Computed values

compound  space group  case  method  mean atomic volume [Å³ per atom]  experiment
B2 CoGa  Pm-3m, cubic  +1% uniaxial strain along [001]  LAK  12.0  unstrained CoGa (Pm-3m): volume = 11.98 Å³/atom (diffraction)
tetragonal Ti2Nb2N3  I4/mmm, tetragonal  -  DFT-r2SCAN  11.3  -